Simulation summary

PET-OMat-S (machine-learned potential) gives NaRbTeBr6 in P312 a volume of 41.3 Å³/atom.
hybrid DFT (HSE06) gives NiBaGe2 in P2_1/m a volume of 21.6 Å³/atom.
DFT-PBEsol gives LiNa3Po4Se4S4 in C222 a volume of 24.5 Å³/atom.
DFT-PBEsol gives NiSrGeN in P4/nmm a volume of 16.0 Å³/atom.
PET-OMAD-S (machine-learned potential) gives Zn2RuZr3 in P4/mmm a volume of 17.5 Å³/atom.
DFT (LDA) gives rock-salt InN in Fm-3m a volume of 12.4 Å³/atom. As measured, InN (P63mc) has a volume of 15.39 Å³/atom (diffraction).
DFT-PBEsol gives AlMo4Si3Ge4 in Imm2 a volume of 14.2 Å³/atom.
DFT-PBEsol predicts that CaCuSn in P-62m has a volume of 21.1 Å³/atom.